With MACE-MPA-0 (machine-learned potential), we obtain for Ni₃PdGa₈ [Pm3̄m] a volume of 16.1 Å³/atom.
With LDA, we obtain for K₂CdPbO₄ [P2/m] a volume of 14.6 Å³/atom.
Calculations on ordered In₀.₇₅Al₀.₂₅As [P3m1] with r2SCAN yield a volume of 27.0 Å³/atom.
Calculations on MgZn4SeTe4 [R3m] (at 2 GPa) with OFR2 yield a volume of 26.7 Å³/atom.
Calculations on Hf₂ZrC [C2/m] with r2SCAN+SOC yield a volume of 18.5 Å³/atom.
With r2SCAN, we obtain for NbAg₃Au [Cm] a volume of 17.3 Å³/atom.
Calculations on CdHg₅S₄Te₂ [P3m1] with r2SCAN yield a volume of 28.9 Å³/atom.
Calculations on Ga₂AlBAs₄ [P4̄2m] with PBEsol yield a volume of 20.2 Å³/atom.
Calculations on Sr₄ZnO₅ [I4] with r2SCAN yield a volume of 15.9 Å³/atom.
With r2SCAN+D3(BJ), we obtain for Sc3S4 [I4/mmm] (+1.6% biaxial strain in the (100) plane) a volume of 19.9 Å³/atom.
Calculations on wurtzite InBi with PET-OMat-S (machine-learned potential) yield a volume of 40.3 Å³/atom. As measured, InBi (P4/nmm) has a volume of 29.88 Å³/atom (diffraction).
Calculations on ordered Sn₀.₁₂₅Si₀.₈₇₅ [I4̄2m] (under 2 GPa) with r2SCAN yield a volume of 21.2 Å³/atom.
With rev-vdW-DF2, we obtain for WMoS3Se [P3m1] (at 2 GPa) a volume of 17.9 Å³/atom.
With PBEsol, we obtain for W₅Mo₄ [I4/mmm] (under 2.5 GPa) a volume of 15.4 Å³/atom.
Calculations on Ni3Ga [Pm-3m] with mBEEF yield a volume of 11.0 Å³/atom.
Calculations on YScHf [I4mm] with optB88-vdW yield a volume of 25.3 Å³/atom.